DFT results

We ran GFN1-xTB (tight binding) on zinc-blende boron phosphide (F-43m) and found that its cell volume per atom is 12.0 Å³ per atom. In experiments on it, the volume is 11.77 Å³/atom (diffraction).
When MgAgCu (Imma) is calculated with PET-OMAD-S (machine-learned potential), the cell volume per atom is 16.3 Å³ per atom.
When Sn5Ge7 (C2) is calculated with revTPSS, the cell volume per atom is 24.0 Å³ per atom.
We ran BLYP on rhombohedral indium oxide and found that its cell volume per atom is 13.7 Å³ per atom. Measurements on it find a volume of 12.61 Å³/atom (diffraction).
When TaNb3VN5 (Cm) is calculated with PET-OMat-S (machine-learned potential), the cell volume per atom is 10.6 Å³ per atom.
We ran PET-OMat-S (machine-learned potential) on Ag6TeSe5 (P3m1) (-1.5% uniaxial strain along [0001]) and found that its cell volume per atom is 26.6 Å³ per atom.
When cubic double perovskite Sr2MnMoO6 (Fm-3m) is calculated with r2SCAN, the cell volume per atom is 12.5 Å³ per atom. In the lab, Sr2MnMoO6 (P21/c) shows a volume of 12.81 Å³/atom (diffraction).
When lithium indium oxide (LiInO2) (P-6m2) (at 4 GPa, started as P3m1) is calculated with WC, the cell volume per atom is 12.2 Å³ per atom.
When rhombohedral germanium telluride (+1% biaxial strain in the (0001) plane) is calculated with PET-OMat-S (machine-learned potential), the cell volume per atom is 28.6 Å³ per atom. In the lab, unstrained GeTe (Fm-3m) shows a volume of 27.16 Å³/atom (diffraction).
We ran vdW-DF2 on O1-NiO2 (P-3m1) and found that its cell volume per atom is 10.6 Å³ per atom.
When InAl7N8 (P3m1) is calculated with MACE-MPA-0+D3(BJ) (machine-learned potential), the cell volume per atom is 11.0 Å³ per atom.
We ran MACE-MPA-0+D3(BJ) (machine-learned potential) on InAl5N6 (R32) and found that its cell volume per atom is 10.6 Å³ per atom.
When CuFeSeTe (Pmm2) is calculated with rev-vdW-DF2, the cell volume per atom is 21.5 Å³ per atom.
We ran PET-MAD-S 1.6+D3(BJ) (machine-learned potential) on CdZnSSe (Cm) (+3% biaxial strain in the (010) plane) and found that its cell volume per atom is 24.3 Å³ per atom.
We ran rigid-ion Morse (force field) on SnSiGe2O8 (C2/m) (C2/m order with 67% unlike pairs) and found that its cell volume per atom is 9.7 Å³ per atom.
We ran rigid-ion Morse (force field) on pyrite-type tin dioxide (at 4 GPa) and found that its cell volume per atom is 10.9 Å³ per atom. Experimentally, SnO2 (P42/mnm) at ambient pressure has a volume of 11.92 Å³/atom (diffraction).